Computed values

When InGa5P3As3 [P3m1] is calculated with PET-MAD-S 1.6 (machine-learned potential), the elastic tensor component C44 is 33.50 GPa, the Voigt-Reuss-Hill Poisson ratio ν_VRH is 0.251, the Vickers hardness HV from an empirical formula is 6.152 GPa, the longitudinal sound velocity vl (polycrystalline) is 5.041 km s⁻¹, the transverse wave speed cT in a polycrystalline solid is 2.906 km s⁻¹ and the Debye temperature derived from elastic moduli is 340.8 K.

We ran DFT-r2SCAN on RbSrTlCl6 [P312, no. 149] (in the unit cell of CsSrTlCl6) (remark: without LO-TO splitting) and found that its top zone-centre optical mode is 233 1/cm.

When CaMgC4 [Cmmm, no. 65] is calculated with PET-MAD-S 1.6 (machine-learned potential), the atomic volume is 15.3 Å3/atom.

When NbIrCo [P63/mmc, no. 194] (uniaxially strained by +2.4% along [11-20]) is calculated with LDA (VWN), the electronic density of states near the Fermi level (within about 0.2 eV) is 0.806 states/eV per atom.

When HfNi2Si2 [I4/mmm] is calculated with DFT-r2SCAN (remark: without LO-TO splitting), the top zone-centre optical mode is 514 1/cm.

We ran PBEsol+D3(BJ) on ordered Cs0.5Na0.5AgSe [P-3m1, no. 164] and found that its calculated band-gap energy is 0.26 eV.

When RbLi2YCl6 [R-3, no. 148] (at 2 gigapascals) is calculated with r²SCAN+D3(BJ)-ATM, the static εr is 6.5.

Experiment gives SiC (P63mc) a volume of 10.34 Å³/atom (diffraction). When 2H-silicon carbide [P63mc, no. 186] is calculated with DFT-HSE06, the atomic volume is 10.3 Å3/atom.

We ran DFT-PBEsol on LiSn2I5 [C2, no. 5] (remark: without LO-TO splitting) and found that its top zone-centre optical mode is 223 1/cm.

When TeAsCl [P63mc, no. 186] is calculated with DFT (LDA), the lowest zone-centre optic mode frequency (negative when imaginary) is 26.89 1/cm.

When ordered In0.5Al0.25Ga0.25P0.5Sb0.5 [Cm, no. 8] (under biaxial strain of -2.4% in the (010) plane, other dimensions fixed) is calculated with DFT-PBEsol, the lowest zone-centre optic mode frequency (negative when imaginary) is 32.67 1/cm.

When CsSrH2F [P4/mmm, no. 123] (at 1 gigapascals) is calculated with BEEF-vdW (remark: without LO-TO splitting), the top zone-centre optical mode is 1023 1/cm.

We ran DFT-r2SCAN on MgB2SiN4 [I-42m] and found that its E_f is -0.90 eV atom⁻¹.

When Zn2CdHgS3Se [Pm] is calculated with vdW-DF3-opt2, the atomic volume is 23.3 Å3/atom.

When ordered Mg0.25Hg0.25Zn0.5S [R3m, no. 160] (under biaxial strain of -1.2% in the (0001) plane) is calculated with DFT-PBEsol, the atomic volume is 21.2 Å3/atom.

We ran r²SCAN+D3(BJ)-ATM on BeZn2SeTe2 [P63mc, no. 186] and found that its static εr is 9.3.

We ran DFT-HSE06 on Al2Se5 [I4/m, no. 87] (under biaxial strain of +0.5% in the (001) plane) and found that its calculated direct band gap is 2.543 eV.

When Cs2KZrOH5 [I4mm, no. 107] (uniaxially strained by +0.5% along [100]) is calculated with DFT-r2SCAN, the atomic volume is 20.8 Å3/atom.

When Na2Ag2Br3I [P4/mmm] is calculated with SG4, the incompressibility is 31 GPa.

We ran SCAN0 on LiMgSeI [R3m, no. 160] and found that its atomic volume is 28.3 Å3/atom.

We ran DFT-HSE06 on Pd5Sn7 [I4mm, no. 107] (uniaxially strained by -4.5% along [100]) and found that its atomic volume is 20.7 Å3/atom.

When CaB2SiO6 [R-3, no. 148] is calculated with PET-MAD-S 1.6 (machine-learned potential), the shear modulus (VRH average) is 82.50 GPa, the polycrystalline Young's modulus (Hill) is 208.8 GPa, the elastic tensor component C11 is 382.6 GPa, the elastic tensor component C12 is 92.41 GPa, the elastic tensor component C13 is 78.76 GPa and the elastic tensor component C33 is 170.3 GPa.

We ran DFT-PBEsol on lead monoxide [P63/mmc, no. 194] (in the unit cell of BaO) (remark: without LO-TO splitting) and found that its top zone-centre optical mode is 298 1/cm.

We ran PET-OMat-S (machine-learned potential) on In5GaAs2Sb4 [P3m1, no. 156] and found that its atomic volume is 33.3 Å3/atom.

We ran DFT (LDA) on VZr2S3Se3 [P3m1, no. 156] and found that its electronic density of states near the Fermi level (within about 0.2 eV) is 0.342 states/eV per atom, its spin polarisation in the vicinity of the Fermi level is 81.97 % and its maximum site-projected spin moment is 1.132 μ_B.

We ran MACE-MPA-0 (machine-learned potential) on ordered Al0.5In0.5O [I4mm, no. 107] (uniaxially strained by -2% along [110]) and found that its atomic volume is 15.3 Å3/atom.

When Sc5InN6 [Pmmm, no. 47] is calculated with DFT-PBEsol, the transverse wave speed cT in a polycrystalline solid is 5.335 km s⁻¹ and the Debye temperature derived from elastic moduli is 779.7 K.

When double perovskite NaLa2TaO6 (under biaxial strain of -1.6% in the (010) plane) is calculated with DFT-r2SCAN, the lattice parameter a is 5.601 Å, the unit-cell parameter b is 6.064 Å, the c lattice constant is 9.725 Å, the ρ is 7.033 g/cm³, the mean nearest-neighbour distance is 2.091 Å and the shortest Na–neighbor distance in the first coordination shell is 2.277 Å.

When scandium tantalate [P2/c, no. 13] (in the unit cell of ScBiO4) is calculated with DFT-r2SCAN (remark: without LO-TO splitting), the top zone-centre optical mode is 763 1/cm.

When SrPd2P4 [I4/mmm] is calculated with DFT-PBEsol, the incompressibility is 105 GPa.

We ran DFT-r2SCAN on ordered Ga0.5Al0.5N [R-3m, no. 166] and found that its calculated band-gap energy is 2.66 eV.

When HgTl2PbBr4 [C2/m] (-1.5% biaxial strain in the (010) plane) is calculated with DFT-r2SCAN, the lowest zone-centre optic mode frequency (negative when imaginary) is 18.51 1/cm, the mean electronic dielectric constant ε∞ is 5.335 and the polarization-averaged long-wavelength refractive index is 2.310.